Simulation summary

With AM05, we obtain for the Pt-Al compound Pt3Al in Pm-3m (+1.6% biaxial strain in the (001) plane) a density of states within about 0.2 eV of the Fermi level of 0.703 states/eV per atom and a mean Fermi velocity of 3.750 10⁵ m/s. With DFT (PBE), we obtain for Cd2Zn3S3Se2 in R3m a hole mass (harmonic mean over directions) of 0.349 m_e. Calculations on CoNiGeSi in P21/m with r2SCAN meta-GGA yield a calculated band gap of 0.0 eV. Calculations on Cd4Hg4Te7Se in P3m1 with DFT (PBEsol) yield a lattice constant a of 9.126 Å, a lattice constant c of 7.476 Å, a density of 6.850 g/cm³, a mean distance to the nearest neighbour of 2.765 Å, a shortest distance from Se to its first shell of neighbours of 2.673 Å and a longest distance from Se to its first shell of neighbours of 2.686 Å. Calculations on the platinum cobalt nickel silicide PtCoNi2Si4 in Pm with PET-OMat-S (machine-learned potential) yield a formation energy of -0.5 eV per atom. With PBE+D3(BJ), we obtain for Al2TeSe in R3m a hole mass (harmonic mean over directions) of 0.331 m_e, a shear modulus (Hill average) of 16.94 GPa, a Young's modulus (Hill average) of 42.31 GPa, an elastic constant C11 of 80.79 GPa and an elastic constant C12 of 20.93 GPa. Calculations on ZrSiO4 in F-43m with DFT-LDA yield a volume of 23 Å³ per atom. In the lab, ZrSiO4 (I41/amd) shows a volume of 10.95 Å³/atom (diffraction). Calculations on Nb3Co3Ge2Si in P-6 with DFT (PBEsol) (remark: doubtful) yield a net magnetic moment of 0.1 μB per atom. Calculations on the zirconium tantalum silicide ZrTaSi2 in Pmc2_1 with r2SCAN meta-GGA yield a volume of 16 Å³ per atom. Calculations on the indium phosphide InP in P6_3mc (on the lattice of InAs) with SevenNet-0 (machine-learned potential) (remark: without LO-TO splitting) yield a highest zone-center phonon frequency of 255 cm⁻¹. When unstrained InP (zinc blende, F-43m) is measured, the highest zone-centre phonon is 302 cm⁻¹ (confocal micro-Raman). Calculations on the lithium lanthanum cobalt oxide LiLa4CoO8 in Cmmm with PBE+U yield a net magnetic moment of 0.0 μB per atom. With DFT (PBEsol), we obtain for fcc Ir in Fm-3m a lattice constant a of 3.834 Å, a density of 22.65 g/cm³ and a mean distance to the nearest neighbour of 2.711 Å. When Ir (Fm-3m) is measured, a = 3.839 Å (293 K) and the density is 22420 kg/m³ (at STP). With DFT (PBE), we obtain for WHfO4 in Cmmm (-1.2% biaxial strain in the (001) plane) a volume of 12 Å³ per atom. With PBE0@PBE, we obtain for Zn4HfSnO8 in P2/m a calculated smallest direct gap of 4.181 eV. With SevenNet-0 (machine-learned potential), we obtain for the scandium lutetium oxide ScLuO3 in P3m1 (at 10 GPa) (remark: without LO-TO splitting) a highest zone-center phonon frequency of 578 cm⁻¹. Calculations on spinel CdGa2O4 in Fd-3m with HSE06@PBE yield a calculated band gap of 3.0 eV. When it is measured, the band gap is 3.5 eV (powder, diffuse reflectance). Calculations on the cadmium zinc telluride CdZnTe2 in P3m1 (at 3 GPa) with DFT (PBEsol) (remark: without LO-TO splitting) yield a highest zone-center phonon frequency of 192 cm⁻¹. Calculations on SnGeSi2O8 in P3 (at 8 GPa) with DFT (PBE) yield a volume of 16 Å³ per atom. With r2SCAN meta-GGA, we obtain for rock-salt ZrS (remark: without LO-TO splitting) a highest zone-center phonon frequency of 242 cm⁻¹. With PET-OMat-S+D3(BJ) (machine-learned potential), we obtain for SnPt2S3Se3 in P3m1 (remark: doubtful: it relaxed to a cell whose proportions differ from the given one's by over 8%) an elastic constant C44 of 27.56 GPa and a Poisson's ratio (Hill average) of 0.240. With rigid-ion Morse (force field), we obtain for the magnesium zinc oxide Mg4Zn3O7 in R3m (remark: without LO-TO splitting) a highest zone-center phonon frequency of 722 cm⁻¹. Calculations on GeHfN2 in R-3m with optB88-vdW yield a volume of 13 Å³ per atom. Calculations on fluorite-type SnO2 in Fm-3m (on the lattice of ZrO2) with DFT (PBEsol) yield a Poisson's ratio (Hill average) of 0.363. In experiments on unstrained SnO2 (P42/mnm), the Poisson's ratio is 0.29 (298 K). Calculations on the zirconium ruthenium cobalt germanide ZrRuCo5Ge6 in Cmm2 (+1.5% biaxial strain in the (010) plane) with MACE-MPA-0 (machine-learned potential) yield an energy relative to the unstrained cell of 6.315 meV/atom and a mean in-plane stress, positive in tension of 4.733 GPa.